DFT results

r²SCAN predicts that GaP (No. 166) has a cell volume per atom of 21 A^3/atom. Experiment gives GaP (F-43m) a volume of 20.24 Å³/atom (diffraction).